DFT (r2SCAN) run on HfRuRhIn [F4̄3m, #216] finished: electronic DOS in a window of about ±0.2 eV centered on the Fermi energy = 0.115 states/eV per atom, unscreened plasma energy averaged over polarisation directions = 2.151 eV, directionally averaged resistivity–mean free path product = 61.26 10⁻¹⁶ Ω m²
hybrid DFT (HSE06) run on Zr₂InN [P6₃/mmc, #194], +0.75% (0001) biaxial strain finished: electronic DOS in a window of about ±0.2 eV centered on the Fermi energy = 0.335 states/eV per atom, elastic strain energy = 1.307 meV per atom, mean in-plane stress σ∥ (positive = tensile) = 1.851 GPa
hybrid DFT (HSE06) run on Nb3W2V [P4/mmm] finished: electronic DOS in a window of about ±0.2 eV centered on the Fermi energy = 0.908 states/eV per atom, elastic constant C11 = 331.5 GPa, elastic constant C12 = 144.3 GPa, elastic constant C13 = 198.0 GPa, elastic constant C33 = 305.4 GPa, elastic constant C44 = -4.63 GPa
vdW-DF3-opt1 run on WRu₂Zn [Fm3̄m, #225], at a pressure of 5 GPa finished: electronic DOS in a window of about ±0.2 eV centered on the Fermi energy = 0.157 states/eV per atom, average electron speed at the Fermi level = 5.218 10⁵ m/s
DFT (PBEsol) run on CuPtO₃ [R3̄, #148] finished: electronic DOS in a window of about ±0.2 eV centered on the Fermi energy = 0.778 states/eV per atom
SG4 run on CaPdAl6 [P4/mmm], -2.4% biaxial strain in the (001) plane, other dimensions held finished: electronic DOS in a window of about ±0.2 eV centered on the Fermi energy = 0.290 states/eV per atom, elastic strain energy = 12.49 meV per atom, mean in-plane stress σ∥ (positive = tensile) = -4.562 GPa
PBEsol+D3(BJ) run on Bi2GeS [I-42d], on the lattice of Tl2GeS finished: electronic DOS in a window of about ±0.2 eV centered on the Fermi energy = 0.518 states/eV per atom
mBEEF run on Pt₃Al [Pm3̄m, #221], uniaxially strained by -2.25% along [111], zero transverse strain finished: electronic DOS in a window of about ±0.2 eV centered on the Fermi energy = 0.545 states/eV per atom, average electron speed at the Fermi level = 4.150 10⁵ m/s, elastic strain energy = 11.02 meV per atom, axial stress under uniaxial loading (tensile positive) = -11.56 GPa
hybrid DFT (HSE06) run on SnGeSi [Imm2, #44] (remark: doubtful: it relaxed to a cell whose proportions differ from the given one's by over 8%) finished: electronic DOS in a window of about ±0.2 eV centered on the Fermi energy = 0.432 states/eV per atom, average electron speed at the Fermi level = 12.30 10⁵ m/s
DFT (r2SCAN) run on Ti2Bi [I4/mmm], +3% biaxial strain in the (100) plane finished: electronic DOS in a window of about ±0.2 eV centered on the Fermi energy = 1.111 states/eV per atom, elastic strain energy = 13.77 meV per atom, mean in-plane stress σ∥ (positive = tensile) = 3.484 GPa
rVV10 run on AuAs [P4/nmm, #129] (remark: doubtful) finished: electronic DOS in a window of about ±0.2 eV centered on the Fermi energy = 0.290 states/eV per atom, average electron speed at the Fermi level = 6.486 10⁵ m/s
hybrid DFT (HSE06) run on Ba₂Ni₂SnSbGe₄ [Amm2, #38], fixed Ba₂Pt₂SnSbGe₄ cell finished: electronic DOS in a window of about ±0.2 eV centered on the Fermi energy = 0.323 states/eV per atom
mBEEF run on cubic TiAl₃, +1% (001) biaxial strain finished: electronic DOS in a window of about ±0.2 eV centered on the Fermi energy = 0.555 states/eV per atom, average electron speed at the Fermi level = 5.329 10⁵ m/s, elastic strain energy = 5.248 meV per atom, mean in-plane stress σ∥ (positive = tensile) = 2.709 GPa
DFT (LDA) run on NbNiCd [F4̄3m, #216] finished: electronic DOS in a window of about ±0.2 eV centered on the Fermi energy = 1.494 states/eV per atom, average electron speed at the Fermi level = 2.245 10⁵ m/s
DFT (PBEsol) run on fcc ErH₂, +1% (110) biaxial strain finished: electronic DOS in a window of about ±0.2 eV centered on the Fermi energy = 2.365 states/eV per atom, average electron speed at the Fermi level = 0.512 10⁵ m/s, DOS spin polarization near EF = -90.21 %, maximum atom-resolved spin moment = 2.492 μB, elastic strain energy = 1.004 meV per atom, mean in-plane stress σ∥ (positive = tensile) = 1.515 GPa; vs measured: unstrained ErH2 (Fm-3m): ordered moment = 2.75 μB (powder, for Er, 166Er Mössbauer hyperfine field)
BEEF-vdW run on NbWTiC₃ [P3m1, #156] finished: electronic DOS in a window of about ±0.2 eV centered on the Fermi energy = 0.505 states/eV per atom